- RbBSe3 in P21/c, monoclinic: MS2 calculated smallest direct gap 2.179 eV
- GaS in R3m, rhombohedral, freestanding sheet, 3 ML: HSE06@PBE calculated smallest direct gap 2.849 eV; vs expt.: bulk GaS (P63/mmc): smallest direct gap 2.83 eV (single crystal, 298 K, E0 reflection peak at zone centre, possibly excitonic, same for both polarizations)
- SbVC2 in R3m, rhombohedral, freestanding sheet, 2 ML: LDA calculated smallest direct gap 1.086 eV
- Fe2GaAs(1 0 0) slab in P21, monoclinic, slab thickness = 4.5 Å: GGA-PBE (remark: doubtful: the gap is so narrow that the bands may be crossed or inverted) calculated smallest direct gap 0.088 eV
- tetragonal SrWO4(0 0 1) slab, slab thickness = 5.9 Å: HSE06@PBE calculated smallest direct gap 6.343 eV
- W2S3Se in Pm, sheet, 1 layer: r²SCAN+D3(BJ) calculated smallest direct gap 1.895 eV
- rocksalt PbTe(0 0 1) slab in Fm-3m, cubic, slab thickness = 9.6 Å: HSE06@PBE calculated smallest direct gap 1.120 eV; vs expt.: bulk PbTe (rocksalt, Fm-3m): smallest direct gap 0.32 eV (300 K)
- hexagonal CdS(11-20) slab, slab thickness = 10.3 Å: HSE calculated smallest direct gap 2.761 eV; vs expt.: bulk CdS (wurtzite, P63mc): band gap 2.5 eV
- alpha-GeTe(11-20) slab, slab thickness = 6.2 Å: PBE0@PBE calculated smallest direct gap 1.563 eV
- Al2SeS in R3m, rhombohedral, freestanding sheet, layer number N = 1: PBE+D3(BJ) calculated smallest direct gap 2.694 eV
- PbSnSTe(1 0 0) slab in Pmmn, orthorhombic, slab thickness = 8.7 Å: HSE calculated smallest direct gap 1.008 eV
- MgZnO2 in I41/amd: PBE0@PBE calculated smallest direct gap 5.060 eV; vs expt.: MgZnO2 (alloy, P63mc): band gap 4.5 eV (film)
- sodalite-type MgO(0 0 1) slab, slab thickness = 6.6 Å: r²SCAN calculated smallest direct gap 0.844 eV; vs expt.: bulk MgO (Fm-3m): band gap 7.83 eV
- GaAlSb2(11-20) slab in P3m1, trigonal, slab thickness = 6.6 Å: GGA-PBE calculated smallest direct gap 0.927 eV
- Sn2S3Se in Pmc21, orthorhombic, freestanding sheet, layer number N = 1: HSE06@PBE calculated smallest direct gap 1.854 eV
- Sc4AlInN6(0 1 0) slab in C2/m, monoclinic, slab thickness = 14.0 Å: GGA-PBEsol calculated smallest direct gap 0.526 eV
- Mo3S4Se2 in Cm: LDA calculated smallest direct gap 1.256 eV
- InAlSb2 in R3m, rhombohedral: HSE06@PBE calculated smallest direct gap 1.263 eV
- MgCl2 in Pmma, sheet, 3 layers: HSE calculated smallest direct gap 5.882 eV; vs expt.: bulk MgCl2 (R-3m): band gap 9.2 eV
- GaAlN2 in Cm, (010) surface, 6.3 Å film: HSE06@PBE calculated smallest direct gap 3.481 eV
- monoclinic InSe in C2/m, monoclinic, freestanding sheet, 3 ML: HSE06@PBE calculated smallest direct gap 2.128 eV; vs expt.: bulk InSe (rhombohedral, R3m): smallest direct gap 1.35 eV
- La3LuO6 in P3m1, trigonal: HSE06@PBE calculated smallest direct gap 5.984 eV
- Ge5S2Te3 in Cm, monoclinic: HSE06@PBE calculated smallest direct gap 0.720 eV
- As2Se3 in C2/m, monoclinic: revTPSS calculated smallest direct gap 0.727 eV; vs expt.: As2Se3 (phase not stated): smallest direct gap 2.0 eV (single crystal, 300 K, optical absorption)